DFT results

OFR2 predicts that ZrPdAgTl (space group F-43m, no. 216) has a formation enthalpy of -0.26 eV/atom.
EAM (force field) gives PtNiCu2Al6 (space group P3m1, no. 156) (+1% biaxial strain in the (0001) plane) a strain energy of 1.366 meV atom⁻¹ and a mean in-plane normal stress in the tension-positive convention of 1.350 GPa.
r²SCAN gives cubic antiperovskite Ca3SnO (-0.75% uniaxial strain along [111]) (remark: doubtful: the gap is so narrow that the bands may be crossed or inverted) a theoretical band gap of 0.14 eV.
HSE06+D3(BJ) gives C20H18F2N2O4 (space group P-1) (at 1 GPa) (remark: doubtful: the cell isn't fully relaxed) a theoretical minimum direct energy gap of 2.250 eV.
r2SCAN+D3(BJ) gives C10H18Br2N4S2Sn (space group P-1, no. 2) a lattice parameter a of 6.920 Å, a cell length b of 7.245 Å, a cell parameter along the c axis of 8.656 Å, a density of 2.166 g/cm^3 and a mean nearest-neighbour distance of 1.217 Å. As measured, C10H18Br2N4S2Sn (P-1) has a = 8.641, b = 7.236, c = 7.337 Å (293 K, X-ray diffraction, on the paper's own axes).
vdW-DF-C09 predicts that Mg5PdIn (space group P4/mmm, no. 123) has a near-Fermi-level density of states (DOS, window half-width ≈ 0.2 eV) of 0.347 states/eV per atom.
N12 predicts that Cd4MnS4Se (space group I-4, no. 82) (spins alternating (110) planes) has a theoretical band gap of 0.92 eV.
PBEsol+SOC gives Hf2CoPd9 (space group P4/mmm) a theoretical band gap of 0.00 eV.